Computed values

## Al<sub>5</sub>InN<sub>6</sub> (R32)
MACE-MPA-0+D3(BJ) (machine-learned potential) results
formation energy: -1.1 eV per atom

## ordered ZrS<sub>0.5</sub>Se<sub>1.5</sub> (P3m1)
GFN1-xTB (tight binding) results
remark: doubtful: it relaxed to a cell whose proportions differ from the given one's by over 8%
bulk modulus: 42 GPa

## AlP (P-6m2)
r2SCAN+D3(BJ) results
volume: 16 Å³ per atom

## CdPbSe<sub>2</sub> (R-3m), (0001) plane strained biaxially by +3%
DFT (PBE) results
volume: 27 Å³ per atom

## beta-Mg<sub>2</sub>Si
MACE-MPA-0 (machine-learned potential) results
lowest optical phonon at the zone centre (negative if imaginary): 215.2 cm⁻¹

## AlBNP (Cm)
revPBE results
volume: 12 Å³ per atom

## PtSSe (C2/m), (001) plane strained biaxially by -0.8%
r2SCAN+rVV10 results
remark: doubtful
density of states within about 0.2 eV of the Fermi level: 0.111 states/eV per atom

## zincblende MgTe
DFT (PBEsol) results
remark: without LO-TO splitting
highest zone-center phonon: 239 cm⁻¹
experimental value: MgTe (phase not stated): zone-centre TO phonon 235 cm⁻¹ (300 K, Raman spectroscopy)

## Co<sub>2</sub>Ti (P6<sub>3</sub>/mmc)
DFT (PBEsol) results
magnetic moment: 0.3 μB per atom

## Na<sub>2</sub>Si<sub>2</sub>Se<sub>5</sub> (Cmcm), (100) plane strained biaxially by -0.75%
DFT (PBEsol) results
remark: doubtful
electron effective mass: 0.26 electron masses

## ordered Cd<sub>0.5</sub>Zn<sub>0.5</sub>S<sub>0.5</sub>Se<sub>0.5</sub> (P-6m2)
DFT-LDA results
calculated band gap: 0.3 eV
experimental value: Cd0.5Zn0.5S0.5Se0.5 (wurtzite, P63mc): band gap 2.45 eV (film, 300 K, optical transmission)

## ScBiSb2Te6, sheet, +1% biaxial strain in its plane
CHGNet 0.3.0 (machine-learned potential) results
energy relative to the unstrained cell: 0.448 meV/atom
mean in-plane stress, positive in tension: 0.220 N/m

## Ti (Fm-3m)
EAM (force field) results
shear modulus (Hill average): 34.05 GPa
Young's modulus (Hill average): 91.60 GPa
elastic constant C11: 120.0 GPa
elastic constant C12: 87.88 GPa
elastic constant C44: 56.03 GPa
Poisson's ratio (Hill average): 0.345
experimental value: Ti (P63/mmc): shear modulus 44.8 GPa (polycrystal, annealed), Young's modulus 110 GPa (annealed); Ti (α (hcp), P63/mmc): Poisson's ratio 0.33 (293 K)

## Sn4SSeTe2 (P2/m)
PET-OMat-S (machine-learned potential) results
bulk modulus: 46 GPa

## Zn<sub>5</sub>Er (P6/mmm)
DFT (r2SCAN) results
spin polarisation near the Fermi level: -62.20 %
largest spin moment on one atom: 2.715 μB

## Pt2Ni2GeSi3 (P4mm), +1% biaxial strain in the (001) plane
DFT (r2SCAN) results
calculated band gap: 0.0 eV